{"formula": "Sr3BAsO3", "sg": "P63/mmc", "xc": "PBE", "volume per atom [Å^3/atom]": 20.0}
{"formula": "trigonal Sn2CuPt", "sg": "P-3m1", "case": "-1% (0001) biaxial strain", "xc": "LDA", "volume per atom [Å^3/atom]": 18.4}
{"formula": "MgHgZnS3", "sg": "P3m1", "case": "on the lattice of CdHgZnS3", "xc": "PBEsol", "mean NN distance [Å]": 2.430, "mean bond length between the Mg site and its 4 nearest neighbours [Å]": 2.463}
{"formula": "orthorhombic H3AlS3", "sg": "P2_12_12_1", "xc": "PBE", "volume per atom [Å^3/atom]": 14.5}
{"formula": "hexagonal PbFe2", "sg": "P6_3/mmc", "xc": "PBE", "computed electronic band gap [eV]": 0.00}
{"formula": "CrNbS4", "sg": "Cmmm", "case": "-2.25% biaxial strain in the (001) plane", "xc": "LDA", "near-Fermi-level density of states (DOS, window half-width ≈ 0.2 eV) [states/eV per atom]": 0.555, "spin polarisation in the vicinity of the Fermi level [%]": 14.51, "maximum atom-resolved spin moment [μB]": 2.124}
{"formula": "Ba3Sn2TiO9", "sg": "P4/mmm", "xc": "PBEsol", "volume per atom [Å^3/atom]": 13.5}
{"formula": "Pb2ZrRuO6", "sg": "Pmm2", "xc": "SevenNet-l3i5 (machine-learned potential)", "enthalpy of formation [eV/atom]": -1.64}
{"formula": "rhombohedral ZnMgSSe", "sg": "R3m", "xc": "PBE", "remark": "doubtful; without LO-TO splitting", "highest-frequency Γ mode without LO–TO splitting [cm^-1]": 327}
{"formula": "hexagonal CrAg8O6", "sg": "P6_3cm", "xc": "r²SCAN", "maximum atom-resolved spin moment [μB]": 1.540}
{"formula": "zinc-blende SiGe", "sg": "F-43m", "xc": "B3LYP", "computed electronic band gap [eV]": 1.76, "experimental value": "Si0.5Ge0.5 (alloy, amorphous): optical gap = 1.45 eV (film, hydrogenated a-Si,Ge:H, about 50 at.% Ge, glow discharge, Tauc plot)"}
{"formula": "rhombohedral CdSrO2", "sg": "R-3m", "case": "in the SrCaO2 lattice", "xc": "LDA", "mean NN distance [Å]": 2.429, "mean bond length between the Cd site and its 6 nearest neighbours [Å]": 2.407}
{"formula": "tetragonal Cr2YRbO6", "sg": "P4/mmm", "xc": "HSE06", "magnetization M [μB/atom]": 0.40}
{"formula": "alpha-NiS", "sg": "P63/mmc", "xc": "PBEsol", "near-Fermi-level density of states (DOS, window half-width ≈ 0.2 eV) [states/eV per atom]": 0.621}
{"formula": "PrFeS3", "sg": "Pm-3m", "xc": "PET-OMat-S (machine-learned potential)", "lowest zone-centre optic mode frequency (negative when imaginary) [cm^-1]": -133.8}
{"formula": "orthorhombic Sn8AuPd", "sg": "C222", "case": "+3% (100) biaxial strain", "xc": "PET-OMAD-S (machine-learned potential)", "E(ε) − E(0) [meV/atom]": 11.55, "average in-plane stress (tensile positive) [GPa]": 2.379}
{"formula": "MgZn4S4Se", "sg": "R3m", "case": "+1.5% biaxial strain in the (10-10) plane", "xc": "PBEsol", "m_h* (harmonic average over directions) [m_e]": 0.397, "E(ε) − E(0) [meV/atom]": 3.169, "average in-plane stress (tensile positive) [GPa]": 1.771}
{"formula": "orthorhombic AlZr3N", "sg": "Cmcm", "xc": "PBE", "volume per atom [Å^3/atom]": 17.6}
{"formula": "MoSSe", "case": "sheet, -2% biaxial strain in its plane", "xc": "r²SCAN", "lowest zone-centre optic mode frequency (negative when imaginary) [cm^-1]": 137.2}
{"formula": "indium(II) selenide (InSe)", "case": "two-dimensional structure", "xc": "LDA", "lowest zone-centre optic mode frequency (negative when imaginary) [cm^-1]": 37.23}
{"formula": "Cu2WS4", "case": "sheet, +4% uniaxial strain in its plane, at right angles to a shortest lattice vector", "xc": "r²SCAN", "remark": "doubtful", "electron effective mass m* [m_e]": 1.27}
{"formula": "rhombohedral tungstia (WO3)", "sg": "R-3c", "xc": "PBE", "volume per atom [Å^3/atom]": 14.0, "experimental value": "WO3 (P21/c): volume = 13.22 Å³/atom (diffraction)"}
{"formula": "orthorhombic Na4SeSO8", "sg": "F222", "xc": "r²SCAN", "longest Na–neighbour distance in the first coordination sphere [Å]": 2.545}
{"formula": "antiperovskite GaMn3C", "xc": "r2SCAN+rVV10", "near-Fermi-level density of states (DOS, window half-width ≈ 0.2 eV) [states/eV per atom]": 0.445, "spin polarisation in the vicinity of the Fermi level [%]": -35.18, "maximum atom-resolved spin moment [μB]": 3.335, "experimental value": "ordered moment = 1.8 μB (for Mn, neutron diffraction)"}